First-principles data

According to MACE-MPA-0 (machine-learned potential), thallium cobalt tin telluride (Tl2CoSnTe4) in I-42m, no. 121 has a volume of 33.1 Å3/atom.
At the r2SCAN+rVV10 level, titanium manganese telluride (TiMnTe4) in C2/m, no. 12 (ε_biax = +1.6% in the (100) plane) shows a volume of 27.6 Å3/atom.
At the r2SCAN meta-GGA level, LiNbIrTl intermetallic in F-43m, no. 216 shows a volume of 16.2 Å3/atom.
Experiment gives Cu2SnS3 (Cc) a volume of 20.06 Å³/atom (293 K, diffraction). According to r2SCAN meta-GGA, copper tin sulfide (Cu2SnS3) in Immm, no. 71 has a volume of 16.9 Å3/atom.
At the vdW-DF3-opt2 level, cesium scandium sulfide (CsScS2) in P63/mmc, no. 194 (external pressure of 1 GPa) shows a volume of 24.7 Å3/atom.
At the HSE06 hybrid DFT level, K5AgO2Se in P4/mmm, no. 123 (-2% [001] uniaxial strain) shows a volume of 28.5 Å3/atom.
At the SOGGA11 level, TaFe4Hg in F-43m shows a volume of 13.9 Å3/atom.
At the SevenNet-l3i5 (machine-learned potential) level, Ca2Au3Ga intermetallic in R-3m, no. 166 shows a volume of 21.4 Å3/atom.
According to AM05, Pt3Ni3GeSi2 in I-4m2 (at 6 GPa) has a volume of 13.7 Å3/atom.
At the PET-MAD-S 1.6 (machine-learned potential) level, Mg4CdHgCu2Se8 in Pm, no. 6 shows a volume of 25.4 Å3/atom.
At the DFT-LDA level, Zr6CAs in R-3, no. 148 shows a volume of 19.0 Å3/atom.
At the DFT (PBEsol) level, sodium copper lanthanum arsenide (NaCu2LaAs2) in P-3m1, no. 164 shows a volume of 20.0 Å3/atom.
At the DFT (PBEsol) level, ReCoIn intermetallic in I4mm, no. 107 shows a volume of 14.7 Å3/atom.
According to MACE-MPA-0 (machine-learned potential), Fe3Pt2 intermetallic in P-3m1, no. 164 has a volume of 15.9 Å3/atom.
According to r2SCAN meta-GGA, FePt2Pd in Pmmm has a volume of 14.6 Å3/atom.
According to r2SCAN meta-GGA, silver cobalt oxide (AgCoO2) in R-3m, no. 166 has a volume of 10.4 Å3/atom.